DFT results

- ZnSnSb2 [I-42d], (110) surface, 6.6 Å film: HSEsol ionization potential 4.90 eV
- BN (boron nitride), atomically thin sheet: DFT (LDA) ionization potential 6.08 eV
- (10-11) β-quartz-type beryllium difluoride surface, slab thickness = 13.3 Å: hybrid DFT (HSE06) ionization potential 10.56 eV
- (010) InSc2BN4 surface [No. 8], slab thickness = 3.4 Å: DFT-PBE (remark: doubtful: the cells may differ in a second way, such as a distortion that only some of them made, so their differences needn't come from the stated change) ionization potential 4.90 eV
- Ta2O5 (ditantalum pentoxide) [No. 59], (010) facet, slab thickness = 6.6 Å: DFT-PBEsol ionization potential 5.68 eV
- BaSnS2, (010) film, about 12 Å thick: TPSS ionization potential 3.71 eV
- ZrO2 (zirconium(IV) oxide), (001) thin film, ≈14 Å thick, O → Se substitution at the outermost O sites: DFT (LDA) ionization potential 6.44 eV
- gamma-GaSe [R3m], sheet, 2 layers: DFT (LDA) ionization potential 5.70 eV; vs experimental value: GaSe (P-6m2): ionisation energy = 5.4 eV (ultraviolet photoemission in ultrahigh vacuum)
- InS (indium(II) sulfide) [No. 12], atomically thin sheet, 1L: PBEsol+D3(BJ) ionization potential 5.72 eV
- Cs3Rb3Cl3IBr2 [Cmm2], (010) surface, 8.7 Å film: DFT-PBEsol ionization potential 5.14 eV
- (110) chalcopyrite copper aluminium ditelluride surface, slab thickness = 4.2 Å: DFT-PBEsol ionization potential 5.47 eV
- stishovite (silicon(IV) oxide) [No. 136], (110) facet, slab thickness = 8.8 Å: HSE06@PBE ionization potential 9.06 eV; vs experimental value: SiO2 (amorphous): ionisation energy = 9.4 eV